{"formula": "r-TiAl2", "case": "under 10 GPa", "xc": "DFT (r2SCAN)", "average volume per atom [Å³ per atom]": 14.6, "measured": "TiAl2 (Cmmm) at ambient pressure: volume 16.09 Å³/atom (diffraction)"}
{"formula": "V5Ir", "sg": "Cmmm", "case": "under 8 GPa", "xc": "DFT (r2SCAN)", "near-Fermi-level density of states (DOS, window half-width ≈ 0.2 eV) [states/eV per atom]": 0.706}